First-principles data

iron phosphorus trisulfide (FePS3) (C2/m)
functional: PBE+D3
remark: D3 may have made this false
Fe spin moment: 3.26 μ_B
experiment: ordered moment 4.52 μB (monoclinic layered, single crystal, for Fe, 2 K, single-crystal neutron diffraction)

rubidium iron molybdate (RbFeMo2O8) (P-3m1)
functional: HSEsol
Fe spin moment: 4.05 μ_B
experiment: RbFeMo2O8 (P-3): ordered moment 3.9 μB (for Fe, 2 K, neutron diffraction)

ferberite (iron tungstate) (P2/c)
functional: r2SCAN+U
Fe spin moment: 3.45 μ_B
experiment: ordered moment 4.75 μB (for Fe, at 30 K, by neutron diffraction, on a powder)

Pb4FeSb6S14 (P21/c)
functional: r2SCAN meta-GGA
Fe spin moment: 3.37 μ_B